First-principles data

Formula	Symmetry	Case	Functional	Result	measured
ordered MgGe0.5Si0.5O3	R3	-	SevenNet-l3i5 (machine-learned potential)	bulk modulus B0 175 GPa	-
WSSe	P-3m1	-	LDA	calculated band gap 0.6 eV	WSSe (P3m1): optical gap 1.84 eV (film, 1 layer, photoluminescence band centre)
Bi5SbSe6	P3m1	-	PBE+D3(BJ)	cell parameter a 4.196 Å; lattice constant c 22.57 Å; theoretical density 7.914 g/cm³; average nearest-neighbor distance ⟨dNN⟩ 2.922 Å; shortest Se–neighbor distance in the first coordination shell 2.823 Å; d_max from Se to its first coordination shell 3.085 Å	-
TiGe2TaO6	Fm-3m	under 4 GPa	PBE	average DOS within approximately ±0.2 eV of the Fermi level 0.427 states/eV per atom	-
Pb2SnS2Se	Imm2	-	PBEsol	cell parameter a 4.173 Å; unit-cell edge length b 5.925 Å; lattice constant c 12.54 Å; theoretical density 7.241 g/cm³; average nearest-neighbor distance ⟨dNN⟩ 2.916 Å; shortest S–neighbor distance in the first coordination shell 2.875 Å	-
TmFe2In	Fm-3m	-	PBEsol	average DOS within approximately ±0.2 eV of the Fermi level 2.268 states/eV per atom; mean magnitude of the group velocity on the Fermi surface 1.504 10⁵ m/s; spin polarisation near the Fermi level -74.71 %; largest on-site spin moment 2.204 Bohr magnetons; GH 36.69 GPa; Young's modulus E in the Hill approximation 96.89 GPa	-
ordered HgS0.5Se0.5	P-4m2	-	vdW-DF2	atomic volume 30 Å³/atom	-
ordered TlGaSe0.5Te1.5	Pma2	-	PBE	theoretical density 6.704 g/cm³; average nearest-neighbor distance ⟨dNN⟩ 2.814 Å; cell parameter a 6.818 Å; unit-cell edge length b 8.589 Å; lattice constant c 8.543 Å	-
La3FeAl2O9	P4/mmm	-	PBEsol	cell parameter a 3.775 Å; lattice constant c 11.39 Å; theoretical density 6.861 g/cm³; average nearest-neighbor distance ⟨dNN⟩ 2.041 Å	-
Pb2SrCl6	I4/mmm	lattice parameters set to Pb2CaCl6 values	HSE06@PBE	calculated band gap 4.0 eV	-
zinc-blende boron monoarsenide	-	-	GW (G0W0 from PBE)	calculated minimum direct band gap 4.100 eV	smallest direct gap 4.12 eV (zinc blende, 300 K, spectroscopic ellipsometry)
Y2Sc2GaN5	R3m	-3% biaxial strain in (0001), no Poisson relaxation	MS2	CBM effective mass 0.27 m_e	-